Simulation summary

| formula | space group | case | theory | remark | result | observed |
|---|---|---|---|---|---|---|
| SrCaCu2S4 | P4/mmm | - | LAK | doubtful: it includes the strain energy of another functional's geometry | formation energy per atom -1.25 eV per atom | - |
| NaCl-type TlBr | - | - | PBE | - | atomic volume 38.6 A^3/atom | TlBr (Pm-3m): volume 31.52 Å³/atom (diffraction) |
| TiCaO3 | #221 | on the lattice of PbTiO3 | GW (G₀W₀@PBE) | - | theoretical smallest direct gap 3.673 eV | unstrained TiCaO3 (orthorhombic perovskite, Pnma): smallest direct gap 3.5 eV (Gamma-Gamma, approximate) |
| Co2Mn2N | #65 | - | PBEsol | - | atomic volume 9.9 A^3/atom | - |